First-principles data

3R-AgScO2 by HSE06 hybrid DFT -> calculated E_g^dir 4.16 eV, density ρ 5.54 g cm⁻³, E_compound − E_competing phases -28 meV per atom
triclinic Rb2KBa2W2O8(AsO4) (P-1) by r2SCAN meta-GGA -> calculated E_g^dir 4.48 eV
Na4Al3Ge3O12Br (P-43n) by HSE06 hybrid DFT -> calculated E_g^dir 5.47 eV
orthorhombic CsCdAlSb2 (Pnma) by HSE06+D3 -> calculated E_g^dir 0.41 eV, density ρ 5.60 g cm⁻³
cubic Ac3Cu3Bi4 (I-43d) by HSE06 hybrid DFT -> calculated E_g^dir 0.66 eV
CaGeN2 (R-3m) by HSE06 hybrid DFT -> calculated E_g^dir 3.16 eV
tetragonal NaS2 (I-42d) by r2SCAN+rVV10 -> calculated E_g^dir 2.34 eV
monoclinic Li3ScTiV3Co5Ge5 (Cm) by HSE06 hybrid DFT -> calculated E_g^dir 1.61 eV
NaBiW2O8 (P-1) by HSE06 hybrid DFT -> calculated E_g^dir 4.61 eV, calculated energy gap including spin-orbit interaction 4.11 eV; vs experiment: NaBiW2O8 (alloy, I41/a): band gap = 3.5 eV (300 K, optical transmission)
orthorhombic Be7SiN6 (Pmm2) by r2SCAN meta-GGA -> calculated E_g^dir 3.52 eV
pyrochlore AgSbO3 by HSE06 hybrid DFT -> calculated E_g^dir 2.12 eV; vs experiment: band gap = 2.3 eV (powder, spectroscopic ellipsometry)
LaCu2AlTe4 (I-42m) by HSE06+D3 -> calculated E_g^dir 0.33 eV, density ρ 6.46 g cm⁻³
rhombohedral KScS2 (R-3m) by r2SCAN+rVV10 -> calculated E_g^dir 2.84 eV
Mg3(BO3)F3 (P63/m) by HSE06 hybrid DFT -> calculated E_g^dir 7.65 eV
rhombohedral Ga5AsTe4 (R3m) by HSE06+D3 -> calculated E_g^dir 1.39 eV, density ρ 5.67 g cm⁻³, E_compound − E_competing phases 18 meV per atom
triclinic AgBi2I7 (P-1) by r2SCAN+rVV10 -> calculated E_g^dir 1.64 eV; vs experiment: AgBi2I7 (alloy, Fd-3m): smallest direct gap = 1.83 eV (film, UV-vis absorption)
cubic YbS2 (Pa-3) by HSE06 hybrid DFT -> calculated E_g^dir 1.82 eV
rhombohedral CuAl4O8H3 (R-3m) by HSE06 hybrid DFT -> calculated E_g^dir 4.19 eV
tetragonal Ag3NOF8 (P4/n) by HSE06 hybrid DFT -> calculated E_g^dir 1.52 eV
InAlAs2 (Pna21) by HSE06 hybrid DFT -> calculated E_g^dir 1.60 eV, density ρ 4.75 g cm⁻³, E_compound − E_competing phases 7 meV per atom
CsGaAlTaO6 (I41/a) by HSE06 hybrid DFT -> calculated E_g^dir 5.18 eV, density ρ 4.28 g cm⁻³, E_compound − E_competing phases 58 meV per atom
triclinic TlHg3Cd3SnAs3Se12 (P1) by HSE06 hybrid DFT -> calculated E_g^dir 2.37 eV
Y2ZnS4 thiospinel by HSE06 hybrid DFT -> calculated E_g^dir 1.62 eV, calculated energy gap including spin-orbit interaction 1.58 eV
Ta2V4O9 (P-3c1) by r2SCANh -> calculated E_g^dir 2.18 eV, calculated energy gap including spin-orbit interaction 2.09 eV, density ρ 7.11 g cm⁻³, E_compound − E_competing phases -13 meV per atom
triclinic RhTa13O34 (P-1) by HSE06 hybrid DFT -> calculated E_g^dir 3.41 eV
tetragonal BaSr2TiO5 (P4/ncc) by HSE06 hybrid DFT -> calculated E_g^dir 4.42 eV
trigonal ScAlTeO6 (P312) by HSE06 hybrid DFT -> calculated E_g^dir 5.30 eV
Ti2Ta2O9 (P2/m) by HSE06 hybrid DFT -> calculated E_g^dir 3.74 eV
orthorhombic SrMg2N2 (Pnma) by HSE06 hybrid DFT -> calculated E_g^dir 3.15 eV, density ρ 3.91 g cm⁻³, E_compound − E_competing phases 47 meV per atom
trigonal ordered Ga0.5Al0.5N (P3m1) by HSE06 hybrid DFT -> calculated E_g^dir 4.20 eV, calculated energy gap including spin-orbit interaction 4.19 eV
orthorhombic BeScAlTiO6 (Pna21) by HSE06 hybrid DFT -> calculated E_g^dir 5.16 eV
tetragonal BaTiO3 (P4mm) by HSE06 hybrid DFT -> calculated E_g^dir 3.77 eV; vs experiment: smallest direct gap = 3.05 eV (tetragonal, single crystal, 298 K, from k^2 extrapolation, optical absorption edge)